Zr3Os3SiP2 (P-62m), interstitial H / GGA-PBEsol / H binding energy (one added atom) -0.44 eV / volume occupied by a single inserted H atom 2.0 Å3 / change in total magnetization of the cell upon insertion of one H atom 0.00 Bohr magnetons
BaAg2SiS4 (I-42m, No. 121) / HSE / computed minimum direct band gap 2.63 eV / density 4.55 g/cm³; vs observed: smallest direct gap = 2.7 eV (powder, diffuse reflectance)